crystal & space group & case & functional & remark & maximum zone-center phonon frequency (no LO-TO splitting) [cm⁻¹] & experiment \\
\hline
IrAgCu2 intermetallic & #119 & - & PBEsol & without LO-TO splitting & 223 & - \\
CdHgSeTe & #156 & - & PET-OMAD-S (machine-learned potential) & without LO-TO splitting & 172 & - \\
half-Heusler NbRuSb & F-43m & - & LDA & without LO-TO splitting & 237 & - \\
Ti3Ni2 intermetallic & #164 & - & r2SCAN & doubtful; without LO-TO splitting & 264 & - \\
TaW2 intermetallic & #139 & - & r2SCAN & without LO-TO splitting & 213 & - \\
cubic BaSnO3 & Pm-3m & at 5 GPa & PBE & without LO-TO splitting & 627 & BaSnO3 (cubic perovskite, Pm-3m): highest zone-centre phonon 723 cm⁻¹ (single crystal, LO3 mode, flux-grown, far-IR spectroscopy) \\
IrCuIn2 intermetallic & #123 & - & PET-OMAD-S (machine-learned potential) & without LO-TO splitting & 198 & - \\
Ta3Ru2Al intermetallic & #123 & - & PET-OMat-S (machine-learned potential) & without LO-TO splitting & 285 & - \\
zinc-blende CdSe & #216 & - & PBEsol & without LO-TO splitting & 168 & zone-centre TO phonon 169 cm⁻¹ (zincblende, 300 K) \\
hcp Hf & #194 & [1-100], [11-20] shear strain component = +6.75% & PBEsol & without LO-TO splitting & 101 & - \\
ScCuSn intermetallic & #216 & - & PET-MAD-S 1.6 (machine-learned potential) & without LO-TO splitting & 226 & - \\
SrZnSbF & #129 & - & PBEsol & without LO-TO splitting & 259 & - \\
hafnium zirconium nitride HfZrN2 & #123 & - & PBE & without LO-TO splitting & 503 & - \\
fluorite-type BaCl2 & - & - & PBEsol & without LO-TO splitting & 163 & - \\
scandium yttrium gallium nitride ScY2GaN4 & #166 & - & PBEsol & without LO-TO splitting & 603 & - \\
zinc-blende InSb & - & under 6 GPa pressure & PBEsol & without LO-TO splitting & 201 & InSb (zincblende, F-43m) at ambient pressure: highest zone-centre phonon 179.6 cm⁻¹ (300 K, polarized micro-Raman) \\
TiTaW2 intermetallic & #99 & - & r2SCAN & without LO-TO splitting & 277 & - \\
ZrW3N4 & Pm-3m & - & PET-OMAD-S (machine-learned potential) & without LO-TO splitting & 568 & - \\
cubic SrCl2 & - & -1.5% uniaxial strain parallel to [111] & PBEsol & without LO-TO splitting & 184 & - \\
C15 ZrMo2 & #227 & - & PET-OMat-S (machine-learned potential) & without LO-TO splitting & 322 & - \\
scandium aluminum gallium nitride ScAlGaN3 & #156 & - & PET-OMAD-S (machine-learned potential) & without LO-TO splitting & 704 & - \\
indium gallium aluminum phosphide InGaAlP3 & #156 & - & PET-OMat-S (machine-learned potential) & without LO-TO splitting & 426 & - \\
Ca2PI & #166 & - & PBEsol & without LO-TO splitting & 255 & - \\
GaBP2 & #156 & - & PET-OMAD-S (machine-learned potential) & without LO-TO splitting & 699 & - \\